Simulation summary

PET-OMat-S (machine-learned potential) gives V2W2C3 [C2/m] an E_form of -0.28 eV/atom.

r2SCAN meta-GGA predicts that TaNiSi3 [P2/m] has an average volume per atom of 14.2 Å^3/atom.

DFT (PBEsol) predicts that Sr2ZrPt3Sb4 [P-4m2] (-2.4% biaxial strain in the (001) plane) has a calculated energy gap of 0.00 eV.

MACE-MPA-0 (machine-learned potential) gives ZrMnO4 [P2_1/c] an average volume per atom of 11.6 Å^3/atom.

DFT-LDA gives ordered GeCdS0.5Te1.5 [P4/mmm] (remark: doubtful: it includes the strain energy of another functional's geometry) an E_form of -0.19 eV/atom.

MVS predicts that Ruddlesden-Popper strontium orthostannate [I4/mmm] has a directionally averaged hole effective mass (harmonic mean) of 1.407 mₑ.

HSE06+BSE gives lithium cyanide [Cc] (at 0.5 GPa) a binding energy of the first direct exciton of 2.582 eV, a lowest bright exciton energy of 4.122 eV and a real part of the complex refractive index at 589 nm with excitonic effects of 1.643.

DFT-LDA predicts that MgCd5Se6 [R3] (remark: doubtful: it includes the strain energy of another functional's geometry) has an E_form of -0.63 eV/atom.

SevenNet-l3i5+D3(BJ) (machine-learned potential) gives NbOBrI2 [C2/m] an average volume per atom of 29.1 Å^3/atom.

DFT (PBEsol) predicts that ZrSeTe [I2_12_12_1] has a calculated min. direct gap of 1.277 eV.

DFT (PBEsol) predicts that Sr2HFBr2 [P-4m2] has a polycrystalline shear modulus in the Voigt-Reuss-Hill approximation of 23.11 GPa, an E_Hill of 58.57 GPa, an elastic modulus C11 of 78.87 GPa, an elastic modulus C12 of 25.44 GPa and an elastic modulus C13 of 32.43 GPa.

r2SCAN+SOC gives Ta3WTi2C6 [P-3m1] an E_form of -0.71 eV/atom.

DFT (PBEsol) gives strontium titanate [Amm2] (on the lattice of BaTiO3) a directionally averaged hole effective mass (harmonic mean) of 1.307 mₑ.

HSE12s gives BaCeGe2 [Cmcm] a calculated energy gap of 0.00 eV.

DFT (PBEsol) gives iron diboride [Pmmn] an average volume per atom of 7.5 Å^3/atom. Experimentally, FeB2 (P6/mmm) has a volume of 8.12 Å³/atom (diffraction).

HISS gives NbCu7 [Fm-3m] a magnetization M of 0.33 μB per atom.

DFT (PBEsol) predicts that La2Ti2O5Se2 [I4/mmm] (on the lattice of La2Hf2O5Se2) has a median optical transition energy of 4.458 eV.

DFT (PBEsol) predicts that Ca2Cu6P5 [I4/mmm] (-0.8% biaxial strain in the (001) plane) has a density of states N(E) averaged over approximately E_F ± 0.4 eV of 0.206 states/eV per atom, a strain energy E_s of 1.219 meV per atom and a mean in-plane normal stress in the tension-positive convention of -1.438 GPa.

DFT-LDA gives SrZnSi [Pnma] a density of states N(E) averaged over approximately E_F ± 0.4 eV of 0.230 states/eV per atom.

HSE06 hybrid DFT predicts that bismuth niobate [C2/c] has a calculated min. direct gap of 3.882 eV. When BiNbO4 (P-1) is measured, the optical gap is 3.36 eV (at an unstated temperature, by diffuse reflectance, on a polycrystal).

EAM (force field) gives ordered W0.25Mo0.75 [P2/m] an average volume per atom of 15.8 Å^3/atom.

r2SCAN meta-GGA predicts that Mn2Fe5Pt3 [P2/m] has a density of states N(E) averaged over approximately E_F ± 0.2 eV of 0.543 states/eV per atom, a DOS spin polarization near E_F of -31.81 % and a largest single-site spin moment (m_max) of 3.356 μB.

SevenNet-0 (machine-learned potential) gives Ti5VC6 [C2/m] an average volume per atom of 10.0 Å^3/atom.

RS-DDH gives GeBr4 [I-42m] (at 6 GPa) a calculated energy gap of 4.09 eV.